{"compound": "ordered Sc0.75Al0.25N", "space_group": "C2/m, No. 12", "system": "-0.8% equibiaxial strain in (001)", "method": "PET-OMat-S (machine-learned potential)", "remark": "without LO-TO splitting", "highest optical phonon frequency at Γ [cm-1]": 665}
{"compound": "ReO3-type O3W", "system": "-3% [001] uniaxial strain", "method": "SevenNet-l3i5 (machine-learned potential)", "min. optical phonon freq. at Γ (imag. as negative) [cm-1]": -185.2}
{"compound": "Ge2NiRu", "space_group": "Pmc21, No. 26", "method": "PBE", "remark": "doubtful: it includes the strain energy of another functional's geometry", "E_f [eV/atom]": -0.25}
{"compound": "bcc Fe", "method": "PBE", "volume per atom [A^3/atom]": 11.5, "lab value": "volume = 11.84 Å³/atom (diffraction)"}
{"compound": "CuPt", "space_group": "P4/mmm, No. 123", "system": "external pressure of 6 GPa", "method": "PBE", "remark": "doubtful", "density of states within about 0.2 eV of the Fermi energy [states/eV per atom]": 0.874}
{"compound": "GeS3Se3Sn2", "space_group": "P3m1, No. 156", "method": "rev-vdW-DF2", "remark": "doubtful: the gap is so narrow that the bands may be crossed or inverted", "theoretical band gap [eV]": 0.05}
{"compound": "In4AlP5", "space_group": "R3m", "system": "-1.2% biaxial strain in the (10-10) plane", "method": "PET-OMat-S (machine-learned potential)", "E(ε) − E(0) [meV/atom]": 2.715, "mean in-plane normal stress in the tension-positive convention [GPa]": -1.471}
{"compound": "Ga3P2Sb", "space_group": "P2/m, No. 10", "method": "MACE-MPA-0 (machine-learned potential)", "E_f [eV/atom]": 0.02}
{"compound": "Cd3Zn3S5Se", "space_group": "P3m1", "system": "+2% uniaxial strain along [11-20]", "method": "LDA", "average electron effective mass [m₀]": 0.11}
{"compound": "CaAl2Si2", "space_group": "P-3m1", "system": "on the lattice of SrAl2Si2", "method": "PBE", "average nearest-neighbor distance [Å]": 2.667, "average distance from the Ca site to its 6 nearest neighbors [Å]": 3.152}
{"compound": "Mg2ZrSnO6", "space_group": "P4/mmm", "method": "MACE-MPA-0 (machine-learned potential)", "remark": "without LO-TO splitting", "highest optical phonon frequency at Γ [cm-1]": 850}
{"compound": "O2Si", "space_group": "I41/amd, No. 141", "system": "-0.8% [100] uniaxial strain", "method": "BKS (force field)", "remark": "without LO-TO splitting", "highest optical phonon frequency at Γ [cm-1]": 1022, "lab value": "unstrained O2Si (P42/mnm): highest zone-centre phonon = 966.2 cm⁻¹ (Raman)"}
{"compound": "L10 FePd", "space_group": "P4/mmm", "method": "PBEsol", "magnetic moment [μ_B/atom]": 1.62, "lab value": "Fe0.5Pd0.5 (alloy, Fm-3m): saturation moment per atom = 1.586 μB"}
{"compound": "MoS4V", "space_group": "P-6m2, No. 187", "system": "-1.6% equibiaxial strain in (0001)", "method": "PBE+D3(BJ)", "strain along the (0001) plane normal [%]": 0.609}
{"compound": "Bi", "space_group": "P4/nmm", "method": "r2SCAN", "remark": "doubtful", "volume per atom [A^3/atom]": 34.5, "lab value": "Bi (R-3m): volume = 34.99 Å³/atom (4 K, diffraction)"}
{"compound": "CdGaOs2Zn4", "space_group": "R-3m, No. 166", "system": "external pressure of 8 GPa", "method": "LDA", "volume per atom [A^3/atom]": 13.3}
{"compound": "CO6Si2", "space_group": "C2, No. 5", "method": "PBEsol+D3(BJ)", "hole effective mass (harmonic mean over directions) [m₀]": 2.690}
{"compound": "B1 PbTe", "system": "uniaxially strained by +2.4% along [001], zero transverse strain", "method": "PBE0@PBE", "theoretical lowest direct bandgap [eV]": 1.613, "lab value": "unstrained PbTe (rocksalt, Fm-3m): smallest direct gap = 0.32 eV (300 K, direct)"}
{"compound": "A15 SiV3", "space_group": "Pm-3n, No. 223", "method": "BLYP", "volume per atom [A^3/atom]": 13.5, "lab value": "volume = 13.24 Å³/atom (diffraction)"}
{"compound": "Cu2KSe2", "space_group": "I4/mmm, No. 139", "method": "PBE", "density of states within about 0.2 eV of the Fermi energy [states/eV per atom]": 0.512}
{"compound": "GeMnTe2", "space_group": "Pmmm, No. 47", "method": "PBEsol", "ρ [g cm⁻³]": 6.589, "average nearest-neighbor distance [Å]": 2.877, "lattice parameter a [Å]": 4.088, "unit-cell parameter b [Å]": 4.101, "length of lattice vector c [Å]": 5.755, "average distance from the Te site to its 6 nearest neighbors [Å]": 2.889}
{"compound": "ordered Si0.5Ge0.5", "space_group": "R-3m, No. 166", "system": "+1% [11-20] uniaxial strain", "method": "Tersoff (force field)", "volume per atom [A^3/atom]": 21.4}
{"compound": "KLiMn3Se6", "space_group": "C2", "system": "at 12 GPa", "method": "PBEsol", "density of states within about 0.4 eV of the Fermi energy [states/eV per atom]": 0.550, "electron spin polarization in an energy window around E_F [%]": -21.78}
{"compound": "LuN", "space_group": "Fm-3m, No. 225", "system": "+1.6% equibiaxial strain in (001)", "method": "LDA", "density of states within about 0.2 eV of the Fermi energy [states/eV per atom]": 0.045, "E(ε) − E(0) [meV/atom]": 8.611, "mean in-plane normal stress in the tension-positive convention [GPa]": 7.054}
{"compound": "ReSeS", "space_group": "P-6m2", "method": "LDA (VWN)", "theoretical band gap [eV]": 0.00, "lab value": "ReSeS (alloy, P-1): optical gap = 1.39 eV (exciton peak in optical absorption)"}
{"compound": "CMoNZr", "space_group": "P-3m1, No. 164", "method": "PET-MAD-S 1.6 (machine-learned potential)", "compression modulus [GPa]": 253}
{"compound": "AlBN2", "space_group": "P-6m2, No. 187", "method": "r2SCAN+rVV10", "volume per atom [A^3/atom]": 12.3}
{"compound": "WC-type NNb", "space_group": "P-6m2, No. 187", "method": "PBEsol", "density of states within about 0.2 eV of the Fermi energy [states/eV per atom]": 0.118, "Hill shear modulus [GPa]": 228.7, "Young's modulus (Voigt–Reuss–Hill average) [GPa]": 560.1, "elastic constant C11 [GPa]": 605.0, "elastic constant C12 [GPa]": 221.6, "elastic constant C13 [GPa]": 148.6, "lab value": "NNb (hexagonal epsilon, P63/mmc): Young's modulus = 510 GPa (ceramic, 300 K, ultrasonic measurements); NNb (phase not stated): shear modulus = 156 GPa (isotropic average)"}
{"compound": "Ba2BiIn", "space_group": "Amm2, No. 38", "system": "[100], [001] shear strain component = +3.6%", "method": "PBE", "density of states within about 0.2 eV of the Fermi energy [states/eV per atom]": 0.641, "⟨v_F⟩ [10⁵ m/s]": 3.076, "E(ε) − E(0) [meV/atom]": 1.734, "shear stress component [GPa]": 0.365}
{"compound": "GaGeLi", "space_group": "P63mc, No. 186", "system": "+2% equibiaxial strain in (0001)", "method": "PBEsol", "lattice parameter a [Å]": 4.280, "length of lattice vector c [Å]": 6.722, "ρ [g cm⁻³]": 4.650, "average nearest-neighbor distance [Å]": 2.648, "min. Ga–1NN distance [Å]": 2.583, "distance from Ga to its farthest first-shell neighbor [Å]": 2.811, "lab value": "unstrained GaGeLi (hexagonal, P63mc): a = 4.17, c = 6.78 Å (X-ray diffraction), density = 4.84 g/cm³ (from lattice constants)"}
{"compound": "PtSiTi", "space_group": "F-43m, No. 216", "system": "lattice parameters set to HfPtSi values", "method": "GW (G0W0@PBE)", "theoretical lowest direct bandgap [eV]": 2.146}
{"compound": "NaNbO3", "space_group": "R3m", "system": "+1.5% biaxial strain in the (0001) plane, other dimensions held", "method": "r2SCAN", "theoretical band gap [eV]": 2.94, "lab value": "unstrained NaNbO3 (perovskite, Pbcm): band gap = 3.3 eV"}